Computed values

Task: estimate the r2SCAN result for V4Ag2O11 (space group Cm).
Answer: calculated Eg^dir 1.53 eV

Task: estimate the r2SCAN result for Au3La6Ca (space group P63mc).
Answer: volume per atom 32.3 Å3/atom

Experiment gives MnS (amorphous) a formation enthalpy of -51.1 kcal/mol, or -1.11 eV/atom (298 K, precipitated).
Q: What does r2SCAN give for MnS (space group P63/mmc)?
A: The formation energy per atom is -0.89 eV atom⁻¹.

Task: estimate the PBE result for MgGa2Te4 (space group I-4).
Answer: net spin moment 0.00 Bohr magnetons per atom

Q: What does r2SCAN+U give for AgCrF6 (space group R-3)?
A: The volume per atom is 12.4 Å3/atom.

Q: What does an optimally tuned hybrid with spin-orbit coupling give for CaMgZnAs2 (space group P2/m)?
A: The calculated band gap Eg is 1.48 eV.

Task: estimate the r2SCAN+U result for Mo2MnK2O8 (space group P1).
Answer: ρ_calc 3.37 g/cm3 and energy relative to the most stable decomposition products 45 meV per atom

As measured, Na2Ca2C3O9 (Amm2) has a volume of 12.12 Å³/atom (diffraction).
Task: estimate the HSE06 result for shortite Na2Ca2C3O9.
Answer: volume per atom 12.2 Å3/atom

Q: What does PBE give for BeB4 (space group Cmc21)?
A: The net spin moment is 0.00 Bohr magnetons per atom.

Q: What does r2SCAN give for NpUF9 (space group P422)?
A: The ρ_calc is 8.09 g/cm3, the energy relative to the most stable decomposition products is 96 meV per atom and the cohesive energy of the solid is 5.40 eV atom⁻¹.

Task: estimate the r2SCAN result for Rh3SmB2 (space group P6/mmm) (remark: 4f levels left out).
Answer: calculated band gap Eg 0.00 eV

Q: What does r2SCAN+rVV10 give for TlCuSO5H (space group P21/m)?
A: The ρ_calc is 5.61 g/cm3, the energy relative to the most stable decomposition products is -4 meV per atom and the cohesive energy of the solid is 4.16 eV atom⁻¹.